{"formula": "ordered W0.5Mo0.5O3", "sg": "P4mm, tetragonal", "case": "(001) biaxial strain, ε = -2.4%", "xc": "PBEsol", "remark": "doubtful", "c [angstrom]": 4.081, "distance from molybdenum to the closest atom in its first coordination shell [angstrom]": 1.707, "out-of-plane strain ε_⊥ for the (001) orientation [%]": 2.976}
{"formula": "CuMnO2", "sg": "C2/m", "xc": "PBEsol", "cell volume per atom [Å³/atom]": 11.3, "lab value": "volume = 11.38 Å³/atom (diffraction)"}
{"formula": "orthorhombic tridymite (SiO2)", "sg": "C2221, orthorhombic", "xc": "PBEsol", "cell parameter a [angstrom]": 5.002, "unit-cell edge length b [angstrom]": 8.875, "c [angstrom]": 8.319, "mass density [g/cm³]": 2.161, "average nearest-neighbor distance ⟨d_NN⟩ [angstrom]": 1.615, "minimum pair distance r_min around Si sites [angstrom]": 1.610, "lab value": "a = 5.034, b = 8.755, c = 8.212 Å (diffraction, on the paper's own axes), density = 2.26 g/cm³ (α-tridymite)"}
{"formula": "Zn3Ge3P4Cl4", "sg": "Imm2", "xc": "SevenNet-0 (machine-learned potential)", "remark": "doubtful: it relaxed to a cell whose proportions differ from the given one's by over 8%", "cell volume per atom [Å³/atom]": 21.4}
{"formula": "ordered CdMnSe0.5Te1.5", "sg": "Cm, monoclinic", "case": "(001) biaxial strain, ε = +3%", "xc": "LDA", "net magnetization [μB per atom]": 1.25}
{"formula": "Ga2AlPAs2", "sg": "C2, monoclinic", "case": "(001) biaxial strain, ε = +2.25%", "xc": "WC", "calculated smallest valence-to-conduction band gap at the same k-point [eV]": 1.040}
{"formula": "HfZr3O8", "sg": "R-3m", "xc": "PBEsol", "calculated bandgap [eV]": 3.29}
{"formula": "SbAs", "sg": "C2, monoclinic", "xc": "LDA", "remark": "doubtful: it includes the strain energy of another functional's geometry", "E − E(R3m ordering) [meV atom⁻¹]": 56.06}
{"formula": "ordered Ta0.5Nb0.5N", "sg": "P-6m2, hexagonal", "case": "ordered P-6m2 structure with 50% unlike-atom pairs", "xc": "PBEsol", "average DOS within approximately ±0.4 eV of the Fermi level [states/eV per atom]": 0.192, "energy difference ΔE with respect to the P-3m1 arrangement having 25% dissimilar-atom pairs [meV atom⁻¹]": -0.049}
{"formula": "PtPdGa2", "sg": "P4/mmm, tetragonal", "xc": "PBE", "average DOS within approximately ±0.2 eV of the Fermi level [states/eV per atom]": 0.345, "⟨v_F⟩ [10⁵ m/s]": 8.389}
{"formula": "α-quartz GeO2", "sg": "P3221", "xc": "LDA", "relative energy E_rel (reference: P3121 structure) [meV atom⁻¹]": 0.00}
{"formula": "CoZnO2", "sg": "Cm, monoclinic", "case": "-2.25% (001) biaxial strain, out-of-plane dimension fixed", "xc": "rigid-ion Morse (force field)", "energy difference ΔE with respect to the unstrained lattice [meV atom⁻¹]": 12.29, "mean in-plane stress (negative in compression) [GPa]": -7.794}
{"formula": "Ga5AlPAs5", "sg": "Pm", "xc": "PBE", "hole effective mass m_h* harmonically averaged over directions [m_e]": 0.092}
{"formula": "Li2Pd3SN8", "sg": "R-3m, rhombohedral", "xc": "r2SCAN", "average DOS within approximately ±0.4 eV of the Fermi level [states/eV per atom]": 0.567}
{"formula": "BaTaTe3", "sg": "P63/mmc", "case": "at 4.5 GPa", "xc": "PET-OMAD-S (machine-learned potential)", "cell volume per atom [Å³/atom]": 28.2}
{"formula": "AgHF2", "sg": "R-3m, rhombohedral", "xc": "PBE", "B_0 [GPa]": 37}
{"formula": "PbSSe4", "sg": "Pmn21, orthorhombic", "case": "cell parameters taken from CdSSe4", "xc": "rev-vdW-DF2", "average nearest-neighbor distance ⟨d_NN⟩ [angstrom]": 2.431, "average distance from the Pb site to its 5 nearest neighbors [angstrom]": 3.048}
{"formula": "CdZn2O3", "sg": "P63mc, hexagonal", "case": "uniaxially strained by +1.6% along [0001]", "xc": "PBEsol", "remark": "without LO-TO splitting", "top zone-centre optical mode [cm-1]": 557}
{"formula": "AgReO4", "sg": "I41/a, tetragonal", "xc": "mBJ", "CBM effective mass [m_e]": 2.69}
{"formula": "ordered Hf0.6Zr0.2Ti0.2N", "sg": "Imm2, orthorhombic", "xc": "r2SCAN", "longest Zr–neighbour distance in the first coordination sphere [angstrom]": 2.307}
{"formula": "Ti2SSe3", "sg": "P3m1", "xc": "rev-vdW-DF2", "cell volume per atom [Å³/atom]": 21.6}
{"formula": "YLuSe2F2", "sg": "R-3m, rhombohedral", "case": "(0001) biaxial strain, ε = -0.8%", "xc": "PBEsol", "cell volume per atom [Å³/atom]": 19.9}
{"formula": "CrTi2ZrN4", "sg": "P2/m, monoclinic", "xc": "PET-OMat-S (machine-learned potential)", "cell volume per atom [Å³/atom]": 10.1}
{"formula": "Ti4CN3", "sg": "C2/m", "case": "-0.8% uniaxial strain along [100]", "xc": "PET-OMat-S (machine-learned potential)", "cell volume per atom [Å³/atom]": 9.7}